L-Mg2NF(001) surface, 5.0 Å slab by DFT (r2SCAN) → EA 2.06 eV
In2AsBi(110) surface in I-42d, 6.9 Å slab by hybrid DFT (HSE06) → EA 4.11 eV
Pb2HgS2I2 in C2/m, (010) surface, 8.9 Å film by hybrid DFT (HSE06) → EA 3.17 eV
AlGa2P3(100) surface in C2, 5.8 Å slab by DFT (r2SCAN) → EA 4.93 eV
Na3Rb2Br5(010) surface in C2/m, 6.7 Å slab by HSE12s → EA 1.85 eV
Zr2Hf2S7Se in Cm, 2D slab, 1-layer-thick film by v2-sregTM → EA 5.21 eV
InZnNO(100) surface in Pca21, 5.9 Å slab by HISS → EA 3.71 eV
AlInSe2(100) surface in P-1, 14.8 Å slab by WC → EA 3.79 eV
rock-salt KBr(001) surface in Fm-3m, 13.1 Å slab by DFT (PBEsol) → EA 1.63 eV [measured: KBr (Fm-3m): electron affinity = 0.9 eV (published photoelectric threshold minus luminescence-excitation gap)]
GaAlS3 in Pnma, (010) surface, 3.6 Å film by HISS → EA 3.44 eV
CoTeBr in C2/m, sheet, 2 layers by DFT (LDA) → EA 4.71 eV
BeP2(001) surface in P41212, 12.7 Å slab by DFT (PBEsol) → EA 4.18 eV
In4AlN3P2 in R3m, (11-20) surface, 5.5 Å film by hybrid DFT (HSE06) → EA 4.20 eV
PtMnSe4 in C2/m, 2D slab, 1-layer-thick film by TM (remark: not the ground state) → EA 4.94 eV
HfGa2CdO6(10-10) surface in P-3m1, 11.9 Å slab by DFT (LDA) → EA 4.71 eV
AgAlO2 in I-42d, (110) surface, 7.0 Å film by TASK → EA 3.09 eV
TaNaOCl4, 2D slab by HSEsol → EA 4.77 eV
NbYN2O(010) surface in Pmc21, 18.5 Å slab by r²SCAN+D3(BJ) → EA 2.96 eV
Mo2WS6 in Cm, 2D slab, N = 4 layers by HSE06+D3(BJ) (remark: doubtful) → EA 4.33 eV
Zn3CdS3Se(010) surface in Cm, 7.8 Å slab by DFT (PBEsol) → EA 3.80 eV
ZrTeS4 in C2/m, 2D slab, N = 3 layers by HSE06+D3 → EA 4.59 eV
AlIn2P3(010) surface in Cmc21, 10.5 Å slab by DFT (PBEsol) → EA 3.95 eV
IrNaRb2Br6(10-10) surface in P-3m1, 6.4 Å slab by vdW-DF → EA 2.73 eV
ReWTaS6, Cl_S defect (next to 1 Re and 2 W) in a sheet, 1-in-30 replacement by HISS (remark: doubtful) → EA 4.32 eV
BiInS in C2/m, 2D slab, N = 2 layers by r²SCAN+D3(BJ) → EA 3.71 eV
Ruddlesden-Popper SnBa2O4(100) surface, 8.3 Å slab by DFT (r2SCAN) → EA 1.65 eV
SnTi2Hf2S10, 2D slab by HISS → EA 5.43 eV
Cd3Se2Te(010) surface in Cc, 11.4 Å slab by DFT (PBEsol) → EA 4.39 eV
InCrO3 in Pnma, (100) surface, 8.0 Å film by r²SCAN+rVV10 (remark: not the ground state) → EA 4.56 eV
Sn2CaTe3(010) surface in Immm, 9.4 Å slab by r²SCAN+SOC → EA 3.53 eV
Ga2InP3(100) surface in C2, 11.8 Å slab by DFT (PBEsol) → EA 4.07 eV
RbK2Bi in P-6m2, (11-20) surface, 12.4 Å film by DFT (PBEsol) → EA 2.45 eV